DFT-PBEsol predicts that trigonal AlN3ScY (space group P3m1) (-3% biaxial strain in the (0001) plane) has an atomic volume of 11 Å^3/atom.
DFT (r2SCAN) predicts that rutile tin(IV) oxide (space group P42/mnm) (-2% biaxial strain in the (001) plane) has an atomic volume of 12 Å^3/atom. Measurements on unstrained SnO2 (P42/mnm) find a volume of 11.92 Å³/atom (diffraction).
PET-OMat-S (machine-learned potential) gives rocksalt columbium carbide (space group Fm-3m) an atomic volume of 11 Å^3/atom. When NbC (Fm-3m) is measured, the volume is 11.16 Å³/atom (diffraction).
PBE+D3(BJ) gives rock-salt CaTe (space group Fm-3m) (-1% biaxial strain in the (001) plane) an atomic volume of 31 Å^3/atom. As measured, unstrained CaTe (Fm-3m) has a volume of 31.93 Å³/atom (diffraction).
DFT (r2SCAN) predicts that hexagonal AuGeSc (space group P63mc) has an atomic volume of 19 Å^3/atom. Measurements on it find a volume of 18.34 Å³/atom (diffraction).
DFT-PBE predicts that zincblende GeSi has an atomic volume of 22 Å^3/atom.
DFT (LDA) gives trigonal niobium hemicarbide (Nb2C) (space group P-3m1) (at 3 GPa) an atomic volume of 13 Å^3/atom.
PET-OMAD-S (machine-learned potential) gives cubic Be4S3Te (space group P-43m) an atomic volume of 16 Å^3/atom.